rhombohedral NaMoO2 in R-3m by r2SCAN+U => atomic volume 12 Å³/atom
cubic nickel orthotitanate in Fd-3m by r2SCAN => atomic volume 10 Å³/atom
rosiaite-type manganese(II) antimonate by r2SCAN+U => atomic volume 12 Å³/atom; vs measured: volume = 12.16 Å³/atom (298 K, diffraction)
Al2IrO6 in P42/mnm by r2SCAN => atomic volume 9 Å³/atom
hexagonal Zr5Ir3H in P63/mcm by r2SCAN => atomic volume 17 Å³/atom
LiCu2 in Immm by r2SCAN => atomic volume 12 Å³/atom
NiPdF6 in R-3 by r2SCAN+U => atomic volume 12 Å³/atom
rhombohedral Mn5Ga8 in R3m by r2SCAN => atomic volume 15 Å³/atom
tetragonal AgHg2GaS4 in I-42m by r2SCAN => atomic volume 24 Å³/atom
YMnNi4 in F-43m by r2SCAN => atomic volume 14 Å³/atom
FeAu in P4/mmm by r2SCAN => atomic volume 15 Å³/atom
tetragonal Ba3Sc2O5Cl2 in I4/mmm by r2SCAN => atomic volume 18 Å³/atom
tetragonal dicobalt boride in I4/mcm by r2SCAN => atomic volume 9 Å³/atom; vs measured: volume = 8.85 Å³/atom (diffraction)
rhombohedral Sc3S2 in R-3m by r2SCAN => atomic volume 20 Å³/atom
K3SbO4 in P2/c by r2SCAN => atomic volume 16 Å³/atom
monoclinic MnPdO4 in P2/m by r2SCAN+U => atomic volume 10 Å³/atom
Ba2CuGeSi2 in Fmmm by r2SCAN => atomic volume 26 Å³/atom
triclinic Cs2SiO2(OH)2 in P-1 by r2SCAN => atomic volume 17 Å³/atom
hexagonal CaNi5 in P6/mmm by PBEsol => atomic volume 13 Å³/atom
tetragonal Sr3Fe2O5Br2 in I4/mmm by HSE06+D3 => atomic volume 16 Å³/atom; vs measured: volume = 16.56 Å³/atom (diffraction)
rhombohedral LaPt6B2 in R-3m by r2SCAN => atomic volume 16 Å³/atom
orthorhombic Na2BeSe2 in Ibam by r2SCAN => atomic volume 21 Å³/atom
tetragonal TiMnSb in P4/nmm by r2SCAN => atomic volume 18 Å³/atom
orthorhombic ThTe5 in Cmcm by rev-vdW-DF2 => atomic volume 38 Å³/atom